DFT results

* monoclinic Cs2Be2O3 (space group P21/c, no. 14): hybrid DFT (HSE06) theoretical min. direct gap 5.02 eV
* spinel ZnAl2Se4: hybrid DFT (HSE06) theoretical min. direct gap 2.57 eV [expt.: ZnAl2Se4 (I-4): band gap 3.52 eV (13 K, optical energy gap)]
* rhombohedral SrPb(CO3)2 (space group R3m, no. 160): DFT-PBEsol theoretical min. direct gap 3.25 eV, theoretical energy gap including spin-orbit interaction 2.89 eV
* Hg2InSe3I (space group P21): r2SCAN+rVV10 theoretical min. direct gap 0.88 eV
* tetragonal KTl2TaS4 (space group I-42m, no. 121): r2SCAN+rVV10 theoretical min. direct gap 2.87 eV
* triclinic LiHgCO3 (space group P-1, no. 2): hybrid DFT (HSE06) theoretical min. direct gap 3.99 eV, density 5.43 g cm⁻³, energy relative to competing phases 3 meV atom⁻¹
* Li11Si6As5Te22 (space group C2): hybrid DFT (HSE06) theoretical min. direct gap 1.56 eV
* orthorhombic PrBiO3 (space group Pnma, no. 62): hybrid DFT (HSE06) (remark: 4f levels left out) theoretical min. direct gap 2.26 eV